Computed values

- PtSnO4 in P2/m: DD-r2SCANH with spin-orbit coupling calculated energy band gap 1.85 eV
- Li2BaSrH6 in Fm-3m: G0W0 with spin-orbit coupling calculated energy band gap 4.10 eV
- CaBi2O5 in Pbca: DFT-HSE06 calculated energy band gap 1.68 eV
- HfGe2F8 in C2/m: DFT-HSE06 calculated energy band gap 6.18 eV
- AgOCN in P21/m: DFT-HSE06 calculated energy band gap 4.45 eV
- P2Te4O13 in P21/c: DFT-HSE06 calculated energy band gap 4.51 eV
- zircon TbVO4: DFT-HSE06 (remark: 4f levels left out) calculated energy band gap 4.49 eV
- CsZn4P3 in P4/mmm: an optimally tuned hybrid with spin-orbit coupling calculated energy band gap 0.93 eV
- Ba3WO6 in Fm-3m: DFT-HSE06 calculated energy band gap 4.09 eV
- La6Ge3N2 in I4/mmm: DFT-HSE06 calculated energy band gap 0.00 eV
- CaSn2P2 in P63/mmc: r2SCAN+rVV10 calculated energy band gap 0.56 eV
- AgCuAl2O4 in P-6m2: r2SCAN+rVV10 calculated energy band gap 1.29 eV
- Aurivillius-phase CaBi2Nb2O9: DFT-HSE06 calculated energy band gap 4.06 eV [experiment: band gap = 3.46 eV (powder, UV-visible absorption edge)]
- pyrite-type CdS2: r2SCAN+rVV10 calculated energy band gap 1.57 eV
- HoNiBi in F-43m: DFT-HSE06 (remark: 4f levels left out) calculated energy band gap 0.29 eV
- LiIn2I3 in Pnma: DFT-HSE06 calculated energy band gap 2.56 eV
- 3R-CuAlO2: DFT-HSE06 calculated energy band gap 3.48 eV
- AgSbSe in Pnma: DFT-HSE06 calculated energy band gap 0.62 eV
- Ag3SbTe4 in I-42m: DFT-HSE06 calculated energy band gap 0.12 eV
- ReTeSe in P-1: an optimally tuned hybrid with spin-orbit coupling calculated energy band gap 1.29 eV
- chalcopyrite AgAlSe2 in I-42d: r2SCAN+rVV10 calculated energy band gap 1.77 eV [experiment: band gap = 2.55 eV (chalcopyrite)]
- ordered AgIn0.5Ga0.5TeSe in C2: DD-r2SCANH with spin-orbit coupling calculated energy band gap 1.10 eV
- ordered ZnTe0.5S0.5 in I-42d: DFT-HSE06 calculated energy band gap 2.58 eV [experiment: ZnTe0.5S0.5 (alloy): band gap = 2.36 eV]
- scheelite ZrGeO4: HSEsol calculated energy band gap 5.88 eV
- Y31HfAg32 in Im-3m: DFT-r2SCAN calculated energy band gap 0.00 eV
- CaBi6O4(PO4)4 in P-1: DFT-HSE06 calculated energy band gap 4.94 eV
- CuGa5Te8 in P-42m: DFT-HSE06 calculated energy band gap 1.04 eV
- CaIn2O4 in Fd-3m: G0W0 with spin-orbit coupling calculated energy band gap 4.10 eV [experiment: CaIn2O4 (Pnma): band gap = 3.2 eV (powder, approximate, RuO2-loaded photocatalyst)]
- wurtzite MgSe: DFT-HSE06 calculated energy band gap 3.65 eV [experiment: MgSe (zinc blende, F-43m): band gap = 4.05 eV (300 K)]
- Li2PoBr6 in P-31m: DFT-HSE06 calculated energy band gap 3.48 eV
- Bi3SbSe6 in P21/m: DFT-HSE06 calculated energy band gap 1.15 eV
- Al10Si2O19 in Pm, start: r²SCAN: GW (G0W0@r2SCAN) calculated energy band gap 7.56 eV